rhombohedral LaAlO3
functional: PBE+D3(BJ)
energy of formation: -3.48 eV per atom
lab value: formation enthalpy = -3588 kJ/mol for La2Al2O6 (298 K)

trigonal Te (P3_121), uniaxial strain ε = -1.5% along [11-20]
functional: PBE+rVV10L
volume: 33.2 Å³ per atom
lab value: unstrained Te (P3121): volume = 33.99 Å³/atom (diffraction)

orthorhombic Mg5SSe2Te2 (Imm2)
functional: LDA
mean electron mass: 0.18 electron masses

monoclinic W2Ti2Si3Ge (Pm)
functional: PET-OMat-S (machine-learned potential)
bulk modulus: 157 GPa

orthorhombic RbAuSe (Cmcm), +2.4% (100) biaxial strain, out-of-plane dimension fixed
functional: PBEsol
remark: without LO-TO splitting
top optical phonon: 230 cm⁻¹

BeO (P42/mnm), +1% biaxial strain in the (001) plane
functional: PBEsol
remark: without LO-TO splitting
top optical phonon: 961 cm⁻¹
lab value: unstrained BeO (bromellite, P63mc): highest zone-centre phonon = 1097 cm⁻¹ (Raman)

ZrPtGe (F-43m)
functional: PET-MAD-S 1.6 (machine-learned potential)
lowest optical phonon at the zone centre (negative if imaginary): 179.3 cm⁻¹

Ti2InC MAX phase, uniaxial strain ε = +2.25% along [11-20]
functional: WC
density of states within about 0.2 eV of the Fermi level: 0.314 states/eV per atom

trigonal WVSSe3 (P3m1), in the unit cell of WMoSSe3
functional: r2SCAN
density of states within about 0.2 eV of the Fermi level: 0.071 states/eV per atom
spin polarisation near the Fermi level: -45.78 %
largest spin moment on one atom: 1.076 μB

HgRuP2 (R3m), at 6 GPa
functional: LAK
volume: 20.5 Å³ per atom

trigonal NbWSe2Te2 (P3m1)
functional: LDA
remark: doubtful: it includes the strain energy of another functional's geometry
energy of formation: -0.49 eV per atom

cubic SrB6 (Pm-3m)
functional: PBEsol
density: 3.485 g/cm³
mean distance to the nearest neighbour: 1.889 Å
lattice constant a: 4.173 Å
mean distance from the Sr site to its 24 nearest neighbours: 3.069 Å
lab value: density = 3.39 g/cm³ (288 K), a = 4.2 Å (CaB6 type (D21))

tetragonal CoCuAl (I4mm)
functional: revPBE
volume: 12.3 Å³ per atom

tetrataenite (NiFe), (001) plane strained biaxially by -3%
functional: EAM (force field)
volume: 10.1 Å³ per atom
lab value: unstrained NiFe (P4/mmm): volume = 11.49 Å³/atom (diffraction)

Cu2ZnSnSe4 (I-42m), +2.4% biaxial strain in the (001) plane, other dimensions held
functional: r2SCAN
energy relative to the unstrained cell: 10.58 meV/atom
mean in-plane stress, positive in tension: 2.985 GPa

L12 TaRh3
functional: r2SCAN
remark: doubtful: it includes the strain energy of another functional's geometry
energy of formation: -0.63 eV per atom

Mg2HfSiO6 (R3), +1.2% uniaxial strain along [0001]
functional: PBE
volume: 10.3 Å³ per atom

trigonal HfZrS4 (P-3m1)
functional: PBE+D3(BJ)
volume: 21.7 Å³ per atom

LuAu2In (Fm-3m), +1.5% biaxial strain in the (001) plane
functional: r2SCAN
density of states within about 0.2 eV of the Fermi level: 0.381 states/eV per atom
mean Fermi velocity: 9.277 10⁵ m/s
energy relative to the unstrained cell: 1.345 meV/atom
mean in-plane stress, positive in tension: 0.926 GPa

orthorhombic Mn2CoPdNi4 (Pmmm)
functional: MACE-MPA-0 (machine-learned potential)
remark: without LO-TO splitting
top optical phonon: 249 cm⁻¹

CuAu-ordered InGaP2 (P-4m2)
functional: HSE06@PBE
theoretical smallest direct gap: 1.464 eV
lab value: InGaP2 (alloy, F-43m): band gap = 1.9 eV (295 K)

WMoSe3Te, 2D sheet, +1.5% uniaxial strain along the shortest lattice vector
functional: HSE06@PBE
remark: doubtful
electron affinity: 3.55 eV

Sr2ZrTiO6 (Amm2)
functional: PBE
remark: doubtful
hole mass (harmonic mean over directions): 1.430 m_e

orthorhombic CrW (Cmmm)
functional: PBE
bulk modulus: 273 GPa

zinc blende HgSe, (001) plane strained biaxially by +4.5%
functional: PBEsol
remark: without LO-TO splitting
top optical phonon: 124 cm⁻¹
lab value: unstrained HgSe (F-43m): highest zone-centre phonon = 133 cm⁻¹ (90 K, Raman scattering)

trigonal RhCo2Ni (P3m1)
functional: LDA
density of states within about 0.2 eV of the Fermi level: 1.256 states/eV per atom
mean Fermi velocity: 2.662 10⁵ m/s
spin polarisation near the Fermi level: -32.69 %
largest spin moment on one atom: 1.733 μB

monoclinic MgCdZn2O4 (Cm)
functional: PBEsol
remark: without LO-TO splitting
top optical phonon: 555 cm⁻¹

orthorhombic Hf2TiNbN4 (Pmmm), (100) plane strained biaxially by +2%
functional: PBEsol
density of states within about 0.2 eV of the Fermi level: 0.400 states/eV per atom
energy relative to the unstrained cell: 14.10 meV/atom
mean in-plane stress, positive in tension: 10.62 GPa

rhombohedral Co3Cu4 (R-3m), +3% (0001) biaxial strain, out-of-plane dimension fixed
functional: MEAM (force field)
energy relative to the unstrained cell: 24.84 meV/atom
mean in-plane stress, positive in tension: 10.46 GPa

HfSiO4 (Pmmm), at 5 GPa
functional: mBJ
theoretical band gap: 3.62 eV
lab value: HfSiO4 (amorphous) at ambient pressure: band gap = 6.0 eV

perovskite KNiF3, (001) plane strained biaxially by +1.5%
functional: r2SCAN
highest zone-centre vibration of the computed cell: 521.6 cm⁻¹
largest spin moment on one atom: 1.681 μB
energy relative to the unstrained cell: 3.284 meV/atom
mean in-plane stress, positive in tension: 2.649 GPa
lab value: unstrained KNiF3 (cubic, Pm-3m): ordered moment = 2.2 μB (for Ni, 4.2 K)

hexagonal Zr3Si3N8 (P-6), (0001) plane strained biaxially by -0.8%
functional: PBE
volume: 13.7 Å³ per atom